- CoNiCu2 (R-3m): MACE-MPA-0 (machine-learned potential) volume 11.4 Å³/atom
- Hf2Ti4In2C (I4/mmm): PBEsol volume 17.1 Å³/atom
- Cu$_{8}$GaSi$_{2}$ (Immm, no. 71): r²SCAN volume 12.3 Å³/atom
- Rb3AsS4 (I-43m): revTPSS volume 32.7 Å³/atom
- BaGaF$_{5}$ (C2/c, no. 15): HSE06 volume 17.6 Å³/atom; vs lab value: BaGaF5 (P212121): volume = 14.02 Å³/atom (diffraction)
- MgPt2Ga2 (Pmmn): PET-MAD-S 1.6 (machine-learned potential) volume 16.8 Å³/atom
- Zr4TiPt (Amm2): PBEsol volume 19.6 Å³/atom
- SrNiSnPb$_{2}$ (I4mm, no. 107): r²SCAN volume 26.5 Å³/atom
- AgAl (C2/m, no. 12): PBEsol volume 16.2 Å³/atom; vs lab value: AgAl (R-3m): volume = 17.18 Å³/atom (diffraction)
- YRh$_{2}$GaSi (P4/nmm, no. 129): PET-OMat-S (machine-learned potential) volume 17.2 Å³/atom
- In$_{4}$Al$_{4}$P$_{6}$SbAs (Cm, no. 8): r²SCAN volume 24.3 Å³/atom
- BeZnTe2 (P3m1): HSE06 volume 25.6 Å³/atom
- GaNbO4 (I41md): HSE06 volume 10.8 Å³/atom; vs lab value: GaNbO4 (C2): volume = 12.59 Å³/atom (diffraction)
- Y$_{2}$Ag$_{2}$Te$_{3}$Se (P-3m1, no. 164): PBEsol volume 26.4 Å³/atom
- CuMnGaSe$_{3}$ (P1, no. 1): PET-OMat-S (machine-learned potential) volume 23.5 Å³/atom
- ZrTaAu$_{8}$ (Cmmm, no. 65): LDA volume 16.9 Å³/atom